Simulation summary

LaAu2B2C (I4/mmm, No. 139) by vdW-DF (remark: doubtful: it includes the strain energy of another functional's geometry) → E_form -0.21 eV/atom
LaCo2Al (R-3m, No. 166) by mBEEF → E_form -0.30 eV/atom
Ni4Ag (R-3m, No. 166) by DFT-PBEsol → E_form 0.18 eV/atom
CaAgSeBr (R-3m) by r2SCAN+D3(BJ) → E_form -1.56 eV/atom
InScB2Sb4 (I-42m, No. 121) by DFT-r2SCAN → E_form 0.16 eV/atom
BaSnS3 (C2/m, No. 12) by DFT-r2SCAN → E_form -1.31 eV/atom
Pb3SnS3Se (R3m, No. 160) by PET-MAD-S 1.6 (machine-learned potential) → E_form -0.62 eV/atom
K2HfH6 (P-62m, No. 189) by MS2 → E_form -0.43 eV/atom
BaSrCdTeO6 (Cm, No. 8) by DFT-PBEsol → E_form -2.01 eV/atom
InGaAl2P4 (Amm2, No. 38) by PET-OMAD-S (machine-learned potential) → E_form -0.42 eV/atom
Ti4GeSi (I422, No. 97) by DFT-PBEsol → E_form -0.68 eV/atom
Sn5GeSiC3 (Cm, No. 8) by LAK (remark: doubtful: it includes the strain energy of another functional's geometry) → E_form 0.75 eV/atom
RbKAgNbO4 (I-4, No. 82) by MACE-MPA-0 (machine-learned potential) → E_form -1.94 eV/atom
LiSi (P3m1, No. 156) by DFT (LDA) → E_form -0.12 eV/atom [experiment: LiSi (I41/a): formation enthalpy = -36.61 kJ/mol, or -0.1897 eV/atom (powder, 298 K)]
Sr4Au2AsP (P2/m, No. 10) by PBEsol+D3 (remark: doubtful: it includes the strain energy of another functional's geometry) → E_form -0.82 eV/atom
ZrIr2In (Pmmm, No. 47) by DFT (LDA) → E_form -0.59 eV/atom